formula  symmetry  system  method  remark  computed band gap [eV]  experimental value
orthorhombic Ga2GeO5  Cmcm  -  HSE06  -  4.57  -
rhombohedral Sr2Sb  R-3m  -  vdW-DF3-opt2  -  0.00  -
monoclinic Ag8Al8SeS15  C2  -  G0W0 with spin-orbit coupling  -  3.35  -
orthorhombic Sn2Te3  Pnma  -  HSE06  -  0.00  -
Ti32C24N8S  Cm  no spin  r2SCAN  -  0.00  -
tetragonal Ga4Bi3As  I-42m  -  HSE06  -  0.00  -
monoclinic CaTiF5  C2/c  -  HSE06  -  3.33  -
rhombohedral DyZnPO  R-3m  -  r2SCAN  4f levels left out  1.52  -
YbF2  Fm-3m  no spin  PBE0  -  2.69  -
monoclinic Ga2GeI8  C2/m  -  DD-r2SCANH with spin-orbit coupling  -  3.31  -
rhombohedral Ca3MoO6  R3  -  HSE06  -  4.13  -
orthorhombic CuTl2As  Cmcm  -  r2SCAN  -  0.00  -
tetragonal Cu2BeGeSe4  I-4  -  HSE06  -  1.38  -
orthorhombic TaNb15B16  Cmm2  -  r2SCAN  -  0.00  -
monoclinic BaSeF  C2/m  -  HSE06  -  2.94  -
orthorhombic Pb6O(BO3)3Br  Pbcm  -  HSE06  -  3.87  -
rhombohedral Zn2ScSbO6  R3  -  HSE06  -  4.56  -
monoclinic Tl2ThTe3  C2/m  -  HSE06  -  1.75  -
triclinic Bi7In8GaO24  P1  -  r2SCANh  -  3.86  -
orthorhombic BaSr3Ti4O12  Pmm2  -  HSE06  -  3.59  Ba0.25Sr0.75TiO3 (alloy, Pm-3m): band gap = 3.4 eV (film, UV-vis spectrophotometry)
orthorhombic InAsTe3  Cmc2_1  -  HSE06  -  0.64  -
epsilon-Mg23Al30  -  -  r2SCAN  -  0.00  -
orthorhombic Y2Ag5Al5  Pmmm  -  r2SCAN  -  0.00  -